| Compound | Symmetry | Functional | Remark | Result | lab value |
|---|---|---|---|---|---|
| cubic Eu3S4 | I-43d | RPBE | - | unit-cell edge length a 8.699 Å | a = 8.533 Å (Th3P4 type) |
| rock-salt BrK | - | PBEsol | - | highest zone-center phonon frequency with LO-TO splitting 159 cm⁻¹; ν_LO(Γ) 159 cm⁻¹ | zone-centre LO phonon 165 cm⁻¹ (infrared reflectivity oscillator fit) |
| CoBr2 | P-3m1 | vdW-DF3-opt2 | - | bulk modulus B_0 26 GPa | bulk modulus 24.9 GPa |
| hcp Tb | P63/mmc | optB86b-vdW | 4f moments left out | spin contribution to the Tb magnetic moment 0.00 μ_B | ordered moment 9.5 μB (hcp, for Tb, neutron diffraction) |
| alpha-PtTi | - | HSE06+D3 | - | ΔE_f -1.07 eV atom⁻¹ | - |
| tetragonal BaMoO4 | - | revTPSS | - | ΔE_f -2.51 eV atom⁻¹ | formation enthalpy -1545.6 kJ/mol, or -2.6698 eV/atom (precipitated) |
| rock-salt CrN | - | PBE | in its own antiferromagnetic order | net magnetization 0.00 μB/atom | - |
| La2MgTiO6 | P21/c | PBEsol | - | lattice angle β 125.16 degrees | - |
| orthorhombic Ga2GeNa2S6 | Fdd2 | HSE06 | - | unit-cell edge length a 12.555 Å; cell length b 22.757 Å; unit-cell parameter c 7.435 Å | a = 12.405, b = 22.73, c = 7.274 Å (293 K, diffraction, on the paper's own axes) |
| O6Os2Rb β-pyrochlore | - | PBE | - | volume per atom 14.8 Å3/atom | volume 14.34 Å³/atom (2 K, diffraction) |
| mullite-type Bi2Fe4O9 | - | PBEsol | - | unit-cell edge length a 7.913 Å; cell length b 8.429 Å; unit-cell parameter c 5.925 Å | a = 7.94, b = 8.44, c = 6.01 Å (diffraction, on the paper's own axes) |
| scheelite-type MoO4Sr | I41/a | r2SCAN+D3 | - | calculated E_g 4.16 eV | - |